Compound  Symmetry  System  Theory  Volume [Å³/atom]  expt.
HfAu5Zn4  P4/mmm  +1% biaxial strain in the (001) plane  DFT (r2SCAN)  16.4  -
CoNiCu  #156  pressurized to 8 GPa  rSCAN  10.5  -
ZrW3O8  #8  -  DFT (PBEsol)  12.7  -
C6H14AgN4O12  #2  biaxial ε∥ = +1%, (001) plane  rVV10  9.4  -
NiPtSn8  #21  -  DFT (PBEsol)  22.8  -
WCo2Ni  #123  -  DFT (r2SCAN)  11.4  -
TlGeBiI6  #149  -  DFT (r2SCAN)  44.5  -
Sc3Ag2Cu  #164  -  hybrid DFT (HSE06)  19.3  -
Sc5HfLi4  #123  -  PET-OMat-S (machine-learned potential)  21.6  -
α-niobium dioxide  -  -  rev-vdW-DF2  11.9  volume 11.59 Å³/atom (diffraction)
Cu2ZnSnS4 (CZTS)  #31  -  DFT (r2SCAN)  19.8  Cu2ZnSnS4 (I-4): volume 20.02 Å³/atom (293 K, diffraction)
HfZr7C4P  R3m  -  DFT (LDA)  16.5  -